CdTcI2Cl4 (P-1, No. 2) by HSE06+D3 => volume 26.7 Å³ per atom
Rb2InH3 (P-3m1, No. 164) by HSEsol => volume 23.6 Å³ per atom
La2CuGaO6 (P21/c, No. 14) by r2SCAN => volume 11.8 Å³ per atom
V2TeI2 (P63/mmc, No. 194) by r2SCAN => volume 29.7 Å³ per atom
MgCoWCl7 (C2/m, No. 12) by r²SCAN+U+rVV10 => volume 22.7 Å³ per atom
Rb2TlAlF6 (Fm-3m, No. 225) by HSE06 => volume 18.0 Å³ per atom
LaBiCu2Se4 (P3m1) by r2SCAN => volume 25.1 Å³ per atom
UZr2B6 (P6/mmm, No. 191) by PBE => volume 10.6 Å³ per atom
tantalum diantimonide (TaSb2) (C2/m, No. 12) by PBE => volume 23.0 Å³ per atom
Ca2Mn3Sb2O12 (R-3, No. 148) by r2SCAN => volume 11.6 Å³ per atom
ZrNbP (Pnma, No. 62) by r2SCAN => volume 17.1 Å³ per atom; vs expt.: volume = 17.08 Å³/atom (diffraction)
AgBaSeF (P4/nmm, No. 129) by r2SCAN => volume 22.5 Å³ per atom
KNa2Au3Se3 (P21/m, No. 11) by r2SCAN => volume 26.8 Å³ per atom
Nd2CrN3 (Immm, No. 71) by PBE => volume 14.4 Å³ per atom
ZrWCoB6 (Pmma, No. 51) by r2SCAN => volume 8.7 Å³ per atom
Cs7Fe4Te8 (Cmm2, No. 35) by PBE => volume 43.2 Å³ per atom; vs expt.: Cs7Fe4Te8 (C2/c): volume = 40.75 Å³/atom (diffraction)
NbSe2Cl2 (P-1, No. 2) by PBE => volume 27.9 Å³ per atom; vs expt.: volume = 23.68 Å³/atom (diffraction)
PdVO3 (Cmcm, No. 63) by r2SCAN => volume 15.9 Å³ per atom
Rb2Zn3Te4 (Ibam) by r²SCAN+rVV10 => volume 32.2 Å³ per atom
VFe3Ni4 (Cmmm, No. 65) by r²SCAN+rVV10 => volume 11.1 Å³ per atom
Y3Mn4ZnAl (C2/m, No. 12) by r²SCAN+rVV10 => volume 19.7 Å³ per atom
ordered Ba0.5Sr0.5FeO3 (P4/mmm, No. 123) by r2SCAN => volume 11.7 Å³ per atom
SrMnBiF (P4/nmm) by r2SCAN => volume 23.1 Å³ per atom
Co3OF5 (P21/m, No. 11) by r2SCAN => volume 10.9 Å³ per atom